Computed values

Calculations on Ba2AgAs (R-3m) with DD-RSH-CAM yield a calculated band gap of 1.17 eV.

With DFT (LDA), we obtain for Cd3Zn3SeTe5 (P3m1) (at a pressure of 1 GPa) (remark: doubtful: the gap is so narrow that the bands may be crossed or inverted) a calculated band gap of 0.14 eV.

With DD-r²SCANH, we obtain for CuPS3 (P42/mnm) a calculated band gap of 2.43 eV. In the lab, CuPS3 (P42/mnm) shows a band gap of 2.2 eV (298 K, UV-vis diffuse reflectance).

Calculations on Hf2CrIn (Cmmm) with hybrid DFT (HSE06) yield a calculated band gap of 0.00 eV.